Simulation summary

According to vdW-DF2, Ca2Zn3CdSe2Te4 (No. 5) (remark: doubtful) has a directional harmonic mean hole mass ⟨1/mh*⟩⁻¹ of 1.344 m₀.
According to DFT-r2SCAN, PdNiGe (P4/nmm) (-1.5% biaxial strain in the (110) plane) has a lowest Γ-point phonon frequency excluding acoustic modes (imaginary reported as negative) of 96.24 cm^-1.
At the DFT-r2SCAN level, strontium carbonate (No. 160) shows a calculated min. direct gap of 5.340 eV.
At the PET-OMat-S (machine-learned potential) level, SrInSn (No. 186) (on the lattice of SrHgSn) (remark: without LO-TO splitting) shows a highest optical phonon frequency at Γ of 147 cm^-1.
According to DFT-PBEsol, CaScSb (No. 139) has an elastic constant C33 of 103.5 GPa, an elastic constant C44 of 28.08 GPa, a νH of 0.259, a polycrystalline P-wave velocity of 4.653 km/s, a transverse wave speed cT in a polycrystalline solid of 2.655 km/s and a Debye temperature from elastic wave velocities of 294.0 K.
According to DFT-HSE06, LiHgI3 (No. 12) has a calculated band gap of 2.33 eV.
At the DFT-PBEsol level, LiSe (No. 64) (remark: doubtful) shows a mean electronic dielectric constant ε∞ of 9.506 and a n_avg (long-wavelength limit, mean over directions) of 3.083.
According to GAM, Sb2Al3P5 (No. 119) (at 3 GPa) has a lowest Γ-point phonon frequency excluding acoustic modes (imaginary reported as negative) of -127.2 cm^-1.
According to PET-OMAD-S (machine-learned potential), 2H-CuAlO2 (P63/mmc) (-4.5% uniaxial strain along [1-100]) has an average lattice thermal conductivity at 300 K of 53.88 W/(m K), a lattice contribution to the thermal conductivity normal to the c axis at 300 K of 55.88 W/(m K), a c-axis lattice thermal conductivity at 300 K of 49.87 W/(m K) and an orientation-averaged phonon thermal conductivity at 300 K for isotopically pure material of 54.60 W/(m K). Measurements on unstrained CuAlO2 (delafossite, R-3m) find a thermal conductivity of 3.5 W/(m K) (298 K, bulk material) and a thermal conductivity of 3.5 W/(m K) (298 K).
At the DFT-HSE06 level, SrMoF6 (I4/m) (-1% uniaxial strain along [110]) shows a magnetization M of 0.25 μB/atom.
At the DFT (LDA) level, Zn3HgW2O8 (P1) shows a conduction-band effective mass of 0.52 m₀.
According to B1WC, hexagonal GST147 (No. 164) (+1.5% uniaxial strain along [11-20], other dimensions held) has a calculated band gap of 0.73 eV. Experiment gives GeSb4Te7 (amorphous) an optical gap of 0.5 eV (film, optical transmission).
At the HLE17 level, TaPtGa (No. 216) shows a calculated min. direct gap of 0.421 eV.
According to DFT-r2SCAN, TlTeO3F (No. 11) has a volume of 17.1 A^3/atom.
At the DFT-r2SCAN level, Ba2TaNbO7 (No. 8) shows a directional harmonic mean hole mass ⟨1/mh*⟩⁻¹ of 2.678 m₀ and a maximum zone-centre phonon frequency ω_max of the modelled cell of 908.7 cm^-1.
At the DFT-PBEsol level, InGaAlN3 (No. 156) (+2% uniaxial strain along [0001]) shows a volume of 12.5 A^3/atom.
At the DFT (LDA) level, InTaO4 (C2/m) shows a calculated band gap of 3.55 eV.
According to DFT-r2SCAN, β-cobalt monoaluminide has a N(E) within ~0.4 eV of EF of 0.456 states/eV per atom, an arithmetic mean of the Voigt and Reuss shear moduli of 139.9 GPa, a Young's modulus (Voigt–Reuss–Hill average) of 340.3 GPa, a maximum zone-centre phonon frequency ω_max of the modelled cell of 379.6 cm^-1, a νH of 0.216 and a polycrystalline P-wave velocity of 7.796 km/s. Experiment gives it a Young's modulus of 294 GPa (B2).
According to DFT-HSE06, barium metatitanate (No. 148) has a calculated band gap of 5.23 eV. Experiment gives BaTiO3 (perovskite) a band gap of 3.4 eV (thermal gap (electron-hole ionisation enthalpy), extrapolated to 0 K).
At the DFT-HSE06 level, cinnabar-type mercury(II) telluride (+3.6% shear strain between [11-20] and [0001]) shows a calculated band gap of 1.29 eV. When unstrained HgTe (phase not stated) is measured, the band gap is 0.0 eV (zero-gap material).
At the DFT-PBEsol level, MnAgZnIn (No. 99) (-2.25% uniaxial strain along [110]) (remark: doubtful: it relaxed to a cell whose proportions differ from the given one's by over 8%) shows a lowest Γ-point phonon frequency excluding acoustic modes (imaginary reported as negative) of 72.52 cm^-1.
According to DFT-HSE06, LaCeIr2Ga6 (No. 38) (+1% biaxial strain in the (001) plane) has a calculated band gap of 0.00 eV.
According to rVV10, FeCo3Ga4 (No. 123) has a maximum site-projected spin moment of 1.731 μ_B.
According to DFT-PBEsol, NaK2P (No. 225) (remark: doubtful: the gap is so narrow that the bands may be inverted) has a directional harmonic mean hole mass ⟨1/mh*⟩⁻¹ of 2.594 m₀.
According to PET-OMat-S (machine-learned potential), half-Heusler HfNiPb has a bulk modulus K of 119 GPa.
At the DFT-PBEsol level, NaTl3Br4 (No. 65) (+2% uniaxial strain along [010]) (remark: without LO-TO splitting) shows a highest optical phonon frequency at Γ of 117 cm^-1.
At the optB88-vdW level, magnesium dioxide (No. 205) (-4.5% biaxial strain in the (001) plane) (remark: without LO-TO splitting) shows a highest optical phonon frequency at Γ of 882 cm^-1.
According to DFT (LDA), Bi2AsSeS (C2/m) has a calculated band gap of 0.00 eV.
According to HSE03, L12 ZrRh3 (+1.2% biaxial strain in the (111) plane) has a volume of 15.3 A^3/atom. Experiment gives unstrained ZrRh3 (Pm-3m) a volume of 14.68 Å³/atom (diffraction).
At the r2SCAN+SOC level, CdHg3SeS2Te (No. 8) shows an alloy formation enthalpy from the R3m parent compounds CdHg3Se3Te and CdHg3S3Te of 2.139 meV per atom.
At the MACE-MPA-0 (machine-learned potential) level, SrCd2O3 (No. 164) shows a volume of 14.8 A^3/atom.
At the DFT-HSE06 level, RbKBi2F8 (No. 12) shows a calculated band gap of 6.13 eV.